Calculated properties

## BaP$_3$ (C2/m)
r2SCAN+rVV10 results
volume per atom: 24.6 Å³/atom

## W2C (Pbcn)
r2SCAN meta-GGA results
volume per atom: 12.4 Å³/atom

## Pb$_2$Pd$_3$Te$_2$ (Pmmn)
r2SCAN+rVV10 results
volume per atom: 23.7 Å³/atom
lab value: volume 23.04 Å³/atom (diffraction)

## InCdAgPo$_3$ (Cm)
r2SCAN+rVV10 results
volume per atom: 37.0 Å³/atom